PBE+U gives Fe3Li2O5 (P1) a calculated E_gap of 1.22 eV.

DFT-r2SCAN predicts that ZrInS2 (P6_3/mmc) has a net magnetization of 0.00 Bohr magnetons per atom.

DFT-PBE predicts that TcSrO4 (I4_1/a) has a heat of formation of -2.08 eV per atom.

Experiment gives CdLu2S4 (Fd-3m) a volume of 23.41 Å³/atom (diffraction). r2SCAN+rVV10 gives CdLu2S4 thiospinel an atomic volume of 23.9 Å^3/atom.

DFT-PBE gives W2Eu3N7 (I4/mmm) an atomic volume of 13.4 Å^3/atom.

r2SCAN+rVV10 gives MnPtO3 (R-3) a largest site-resolved magnetic moment of 3.96 μ_B, a magnetisation μ_0M of 0.00 T and an energy gain of the FM state over the most stable alternative spin configuration of -40 meV per magnetic atom.

DFT-r2SCAN gives Fe4SmP12 (Im-3) a heat of formation of -0.55 eV per atom.

DFT-PBE predicts that full-Heusler AlTiRu2 has a net magnetization of 0.00 Bohr magnetons per atom.

r2SCAN+U predicts that Fe3Na2F8 (R-3m) (remark: the magnetic order is undecided) has a net magnetization of 0.92 Bohr magnetons per atom.

DFT-PBE predicts that ordered Cs2.5Na0.5S (I4/mcm) has a heat of formation of -0.73 eV per atom.

DFT-HSE06 predicts that PrSeS (P2_1/c) (remark: 4f levels left out) has a calculated E_gap of 1.40 eV.

DFT-r2SCAN gives GaLiSiO4 (I-4) a net magnetization of 0.00 Bohr magnetons per atom.

DFT-PBE gives Ti4WSi3 (P-6c2) (no spin) a heat of formation of -0.68 eV per atom.

DFT-r2SCAN predicts that Co2FeTi (Fm-3m) has a largest site-resolved magnetic moment of 3.17 μ_B, a magnetisation μ_0M of 1.35 T, a magnitude of the spin polarisation of the Fermi-level density of states of 56 % and an energy gain of the FM state over the most stable alternative spin configuration of 168 meV per magnetic atom.

DFT-PBE predicts that FeMgY2O6 (P2_1/c) has an atomic volume of 11.0 Å^3/atom.

DFT-r2SCAN predicts that LiCu3SiS4 (P-43m) has a heat of formation of -0.59 eV per atom.

an optimally tuned hybrid (PBE-based) gives CaMg2N2 (P-3m1) a calculated E_g^dir − E_g (optimally tuned hybrid) of 0.00 eV, a tuned percentage of short-range HF exchange of 22.0 % and a spread Ω of the Wannier function used in the optimal tuning of 1.65 Å².

DFT-r2SCAN gives AlNaCs2F6 (P-6m2) a calculated E_gap of 6.13 eV.

DFT-r2SCAN predicts that ZnMgCaAs2 (P-3m1) has a mass density of 4.23 g/cm³, an energy relative to the most stable decomposition products of -2 meV/atom and a cohesive energy of 3.17 eV per atom.

Measurements on YAlO3 (perovskite, Pnma) find a formation enthalpy of -1813.4 kJ/mol (298 K). DFT-r2SCAN gives yttrium orthoaluminate (YAlO3) (P6_3cm) a heat of formation of -3.54 eV per atom.

DFT-r2SCAN gives K2SrHfO4 (P2/c) a net magnetization of 0.00 Bohr magnetons per atom.

DFT-r2SCAN predicts that CuMn3K2P3 (Ama2) has a mass density of 3.71 g/cm³, an energy relative to the most stable decomposition products of 52 meV/atom and a cohesive energy of 3.38 eV per atom.

optB86b-vdW gives tetragonal cesium perrhenate (I4_1/amd) a net magnetization of 0.00 Bohr magnetons per atom.

DFT-HSE06 gives AlLaH6 (R-3m) a calculated min. direct gap of 4.03 eV.

Boltzmann equation in PET-MAD, on a structure that the potential relaxed and DFT didn't gives thallium(III) phosphate (TlPO4) (Cmcm) (temperature: 300) a relative weight of the Wigner coherence term in κ_lat at room temperature (BTE with an ML interatomic potential) of 8 %, a fraction of the scattering of heat-carrying phonons arising from four-phonon (4ph) processes at room temperature in a Boltzmann transport calculation with a machine learning interatomic potential (MLIP) of 16 % and a phonon MFP at 50% of cumulative κ_L at room temperature from the Boltzmann transport equation with an MLIP of 10.5 nm.

DFT-PBE predicts that MgMn4O5 (I-4m2) has an atomic volume of 12.6 Å^3/atom.

r2SCAN+U predicts that NiBiAg2LiO5 (C2/m) has a heat of formation of -1.03 eV per atom.

DFT-r2SCAN predicts that CrNaCsO4 (P3) has a mass density of 3.69 g/cm³, an energy relative to the most stable decomposition products of 21 meV/atom and a cohesive energy of 4.47 eV per atom.

DFT-r2SCAN predicts that BiY2O3Br3 (C2/m) has a net magnetization of 0.00 Bohr magnetons per atom.

DFT-r2SCAN gives Co8K5S10 (P1) a heat of formation of -0.80 eV per atom.

DFT-r2SCAN gives Rb2BiBS4 (P21/m) a net magnetization of 0.00 Bohr magnetons per atom.

DFT-r2SCAN gives CaO6 (I-42d) a net magnetization of 0.00 Bohr magnetons per atom.